DFT results

NbW$_3$S$_8$ in Cm, -1% axial strain in the [010] direction
functional: GFN1-xTB (tight binding)
volume per atom: 17 Å³ per atom

Ga$_2$S$_3$ (digallium trisulfide) in Imm2, pressure: 2 GPa
functional: PET-OMAD-S (machine-learned potential)
volume per atom: 20 Å³ per atom
experimental value: Ga2S3 (Cc) at ambient pressure: volume = 21.34 Å³/atom (294 K, diffraction)

Cd$_5$ZnS$_5$Se in P2, -1.5% axial strain in the [001] direction
functional: DFT (r2SCAN)
volume per atom: 25 Å³ per atom

Pd$_3$Nb$_2$Se$_8$ in Pbam
functional: PET-OMat-S+D3(BJ) (machine-learned potential)
volume per atom: 22 Å³ per atom

Ti$_2$NbVN$_4$ in C2/m, (001)-plane biaxial strain: +1.2%
functional: PET-MAD-S 1.6 (machine-learned potential)
volume per atom: 10 Å³ per atom

LiAsO$_3$ (lithium metaarsenate) in R3m
functional: PBE+D3(BJ)
remark: doubtful
volume per atom: 15 Å³ per atom
experimental value: LiAsO3 (R-3): volume = 9.48 Å³/atom (diffraction)

ordered GaP$_{0.75}$As$_{0.25}$ in P$\bar{4}$m2, (001)-plane biaxial strain: -2.4%
functional: SevenNet-l3i5 (machine-learned potential)
volume per atom: 21 Å³ per atom

cubic zirconium(II) hydride
functional: rev-vdW-DF2
volume per atom: 9 Å³ per atom
experimental value: ZrH2 (I4/mmm): volume = 9.13 Å³/atom (diffraction)